OFR2 gives a (10-11)-oriented hexagonal BaSi2 surface (space group P6/mmm, no. 191) (film 14.5 angstroms in thickness) (remark: doubtful: it includes the strain energy of another functional's geometry) a surface formation energy of 0.39 J m⁻².
LDA gives a (0 1 0)-oriented orthorhombic Rb2AgTaS4 surface (space group Fddd, no. 70) (film 6.8 angstroms in thickness) (remark: doubtful: it includes the strain energy of another functional's geometry) a surface formation energy of 0.23 J m⁻².
r²SCAN gives tetragonal CrNi14Ga (space group P4/mmm, no. 123) an electronic density of states near the Fermi level (within about 0.4 eV) of 1.110 states/eV per atom, a DOS spin polarization near EF of -44.15 % and a largest local spin magnetic moment μ_spin of 2.717 μB.
r2SCAN+D3(BJ) predicts that a sheet of monoclinic Hf2NbTe6 (space group C2/m, no. 12) (1L) has an electronic density of states near the Fermi level (within about 0.2 eV) of 0.465 states/eV per atom.
r2SCAN+SOC gives tetragonal BaCa4Zn (space group P4/mmm, no. 123) a theoretical energy band gap of 0.00 eV.
PET-OMat-S (machine-learned potential) predicts that ZrTi3Cu2Au6 (space group I4mm) has a transverse sound velocity vt of the polycrystalline aggregate of 1.808 km s⁻¹ and a Debye temperature derived from elastic moduli of 236.9 K.
RS-DDH predicts that V_In^× (site 2 of 2) in rhombohedral RbScIn2Cl6 (space group R3, no. 146) (calculated in a cell of 30 atoms) (remark: doubtful) has a theoretical largest Eg near the Fermi energy of 2.189 eV.
r²SCAN predicts that a (1 0 0)-oriented tetragonal Be2SnSiP4 surface (space group I-4, no. 82) (film 7.8 angstroms in thickness) has a theoretical energy band gap of 0.00 eV.
HSE predicts that tetragonal Ta4GaB (space group P4/mcc, no. 124) has a theoretical energy band gap of 0.00 eV.
AM05 gives O_N (site 2 of 3) in trigonal Nb5WC3N3 (space group P3m1, no. 156) (1 out of 12) an electronic density of states near the Fermi level (within about 0.4 eV) of 0.372 states/eV per atom.
optB88-vdW predicts that the (100) surface of K2CuNbS4 (space group Fddd) (6.9 Å film) has a theoretical energy band gap of 0.00 eV.
HSE gives a (1 0 0)-oriented tetragonal AuIn8 surface (space group I4/mmm, no. 139) (film 19.6 angstroms in thickness) a WF of 3.84 eV.
MACE-MPA-0+D3(BJ) (machine-learned potential) gives monoclinic Cd3SeTe2 (space group Cc, no. 9) a volume of 32.8 A^3/atom.
optB86b-vdW predicts that V_Al^× (next to 4 Co, 3 Cu and 1 Ru) in rhombohedral RuCo2CuAl4 (space group R-3m, no. 166) (32-atom cell, μi = μi(pure element)) (remark: doubtful: it includes the strain energy of another functional's geometry) has an energy of formation of 2.52 eV.
GGA-PBEsol gives a neutral As vacancy in BaTiNiAs2 (space group I-4m2) (25-atom cell, from the pure elements) an energy of formation of 3.46 eV.
r²SCAN gives Fe2Pt2PdNi (space group Cm) an electronic density of states near the Fermi level (within about 0.2 eV) of 0.612 states/eV per atom, a DOS spin polarization near EF of -62.35 % and a largest local spin magnetic moment μ_spin of 3.449 μB.
Stillinger-Weber (force field) gives orthorhombic CdZn2STe2 (space group Imm2, no. 44) a lowest q = 0 optical phonon frequency ν_opt (minus sign if imaginary) of 68.31 cm-1.
r2SCAN+D3(BJ) gives P_Se (site 2 of 2) in trigonal NbW3S6Se2 (space group P3m1, no. 156) (1 out of 8) a unit-cell edge length a of 3.241 Å, a cell parameter along the c axis of 24.80 Å, a mean dopant–neighbour distance over the 3 closest atoms of 2.422 Å and a volume change per atom of -0.707 %.
PET-MAD-S 1.6 (machine-learned potential) gives Al_Ge in rhombohedral CoNi3GeSi3 (space group R3, no. 146) (1 out of 4) a substitution energy E_sub of -1.68 eV.
r²SCAN gives Bi_In in tetragonal In (space group I4/mmm, no. 139) (1 out of 32) an electronic density of states near the Fermi level (within about 0.4 eV) of 0.395 states/eV per atom.
r2SCAN+D3(BJ) predicts that the (110) surface of Y4Ag3Zn (space group P4/mmm) (10.1 Å film) has a WF of 3.39 eV.
HSEsol predicts that a (1 1 0)-oriented monoclinic W2Co3Pt4 surface (space group C2/m, no. 12) (film 10.3 angstroms in thickness) has a net magnetic moment μ of 0.54 μB/atom.
r2SCAN+SOC predicts that UIr3 (space group Pm-3m) has a theoretical energy band gap of 0.00 eV. Measurements on it find a band gap of 0 eV (AuCu3 type, a metal, no gap).
r²SCAN predicts that orthorhombic Zr5Ta3Rh (space group Imm2, no. 44) has a mass density of 10.21 g/cm3, a mean distance to the closest neighbouring atom of 2.851 Å, a unit-cell edge length a of 3.337 Å, a unit-cell edge length b of 10.23 Å, a cell parameter along the c axis of 10.50 Å and an average distance from Zr to its 14 nearest neighbors of 3.178 Å.
r2SCAN+rVV10 predicts that Te_Se in NaCl-type CdSe (1 out of 27) has a substitution energy E_sub of 0.74 eV.
HSE gives S_Te (site 1 of 2) in monoclinic Cd5Se3Te2 (space group Cm, no. 8) (1 out of 6) a theoretical largest Eg near the Fermi energy of 0.988 eV and a theoretical HOMO-LUMO gap of 0.988 eV. In experiments on CdSe0.6Te0.4 (hexagonal, P63mc), the band gap is 1.55 eV (film, optical absorption).
HSE predicts that the (11-20) surface of Ti6Ta2Mo (space group P-3) (7.8 Å film) has a WF of 3.57 eV.
r²SCAN gives Zn_Hf^× in tetragonal ScHfZn2 (space group P4/mmm, no. 123) (calculated in a cell of 32 atoms) an average outward movement of the atoms coordinating the defect site of -0.046 Å and a maximum host-atom displacement of 0.080 Å.
rVV10 gives a sheet of orthorhombic Sn3ZnO4 (space group Amm2, no. 38) (1L) an energy of cleavage of 0.42 J m⁻².
PET-OMat-S (machine-learned potential) gives V_Ir^× in rhombohedral Ru2IrNiAl4 (space group R-3m, no. 166) (32-atom cell, μi = μi(pure element)) an energy of formation of 2.71 eV.
MACE-MPA-0 (machine-learned potential) predicts that V_Pb^× in monoclinic PbSeO4 (24-atom cell, μi = μi(pure element)) has an energy of formation of 5.99 eV.
r²SCAN predicts that V_Ca^× (7-fold site) in monoclinic Ca5Al4 (space group C2/m, no. 12) (calculated in a cell of 36 atoms) has an average outward movement of the atoms coordinating the defect site of 0.068 Å and a maximum host-atom displacement of 0.173 Å.